Computed values

crystal; space group; system; theory; remark; result; lab value
ordered GaTe0.25Se0.375S0.375; P3m1, No. 156; -; revPBE+D3(BJ); -; cell volume per atom 24.2 Å³ per atom; -
h-BN; -; -0.75% biaxial strain in the (0001) plane; GFN1-xTB (tight binding); without LO-TO splitting; top zone-centre optical mode 1300 cm-1; unstrained BN (hexagonal, AA' stacking, P63/mmc): highest zone-centre phonon = 1367 cm⁻¹ (infrared spectroscopy)